Computed values

Task: estimate the SCAN+rVV10 result for the (10-10) surface of γ-MnSe (7.2 Å slab) (remark: not the ground state).
Answer: calculated bandgap 0.9 eV
Experiment gives MnSe (P63mc) a band gap of 3.5 eV (nanostructure, optical gap).

Q: What does rMS-RPBEl give for a (100) surface slab of BiMgCa (film thickness ~9 Å, plane indexed on the ordered lattice, Ba replacing the outermost Ca atoms)?
A: The D(E) averaged from about 0.2 eV below to about 0.2 eV above EF is 0.467 states/eV per atom.

Task: estimate the DFT-HSE06 result for Al3GaAs3Sb (space group Pmm2).
Answer: calculated largest energy gap near the Fermi level 1.540 eV and calculated electronic gap between occupied and empty levels 1.540 eV

Q: What does DFT-r2SCAN give for hafnium at the titanium position in ThMn12-type TiBe12 (1/4 substitution)?
A: The lattice constant a is 7.365 Å, the cell parameter along the c axis is 4.151 Å, the average distance from the impurity site to the 20 nearest atoms is 2.708 Å and the relative variation of the volume per atom is 1.119 %.

Task: estimate the DFT-PBEsol result for Ni6Au4PdMn (space group Pmm2).
Answer: cell volume per atom 13 A^3/atom

Task: estimate the DFT-r2SCAN result for the (100) surface of PbCs2Cl2Br2 (space group I4/mmm) (8.4 Å slab).
Answer: electron affinity 2.4 eV

Q: What does vdW-DF give for a sheet of Tl4ZrSe4 (space group C2/m) (2 layers)?
A: The electron affinity is 3.3 eV.

Q: What does DFT-r2SCAN give for a neutral iron vacancy in Ga2Co5Fe (space group I4/mmm) (simulation box of 32 atoms)?
A: The average outward breathing displacement of the defect's nearest neighbours is -0.024 Å and the largest displacement magnitude among host-lattice atoms is 0.070 Å.

Task: estimate the DFT-r2SCAN result for the (001) surface of Rh2W (space group I41/amd) (22.9 Å slab).
Answer: D(E) averaged from about 0.2 eV below to about 0.2 eV above EF 0.719 states/eV per atom

Q: What does DFT-r2SCAN give for Al substituting for Cu in CuMoO4-III (space group P-1) (1 in 4) (remark: not the ground state; doubtful)?
A: The ΔE_sub is -5.9 eV.

Task: estimate the vdW-DF-C09 result for tantalum at the vanadium position in VNbO5 (space group Pnma) (1/4 substitution) (remark: doubtful: it includes the strain energy of another functional's geometry).
Answer: ΔE_sub -0.9 eV

Task: estimate the PET-OMat-S (machine-learned potential) result for a neutral Al interstitial in In7AlAs3Sb5 (space group P3m1) (48-atom cell, from the pure elements).
Answer: E_f 1.4 eV

Task: estimate the PET-OMat-S (machine-learned potential) result for In5Zn2ZrHf3 (space group Pm).
Answer: GH 48.58 GPa, modulus of elasticity (Hill average) 123.4 GPa, highest Gamma-point phonon wavenumber of the calculated cell 199.4 cm^-1, ΔH_mix relative to Zr4Zn2In5 (P2/m) and Hf4Zn2In5 (P2/m) 1.419 meV per atom, isotropic Poisson ratio (VRH) 0.270 and vL (polycrystal) 4.006 km s⁻¹

Task: estimate the r2SCAN+SOC result for the (110) surface of AuZr2B2 (space group Cmmm) (6.1 Å slab).
Answer: D(E) averaged from about 0.2 eV below to about 0.2 eV above EF 0.598 states/eV per atom

Q: What does HISS give for the (100) surface of SrAgCu (space group I-4m2) (6.4 Å film)?
A: The D(E) averaged from about 0.2 eV below to about 0.2 eV above EF is 0.380 states/eV per atom.

Task: estimate the DFT-HSE06 result for germanium at the gallium position in Al2GaYN4 (space group Pm) (1/4 substitution).
Answer: ΔE_sub 2.3 eV